First-principles data

| Compound | Space group | Functional | DOS within ~0.2 eV of E$_F$ [states/eV per atom] | Average Fermi velocity [10⁵ m/s] | Spin polarisation of the electronic states near the Fermi level [%] | Largest single-site spin moment (m$_{max}$) [μ_B] | expt. |
|---|---|---|---|---|---|---|---|
| CoPd | Pm$\bar{3}$m | r²SCAN | 0.763 | 4.241 | -79.24 | 2.166 | CoPd (alloy, Fm-3m): ordered moment = 2 μB (for Co, neutron diffuse scattering) |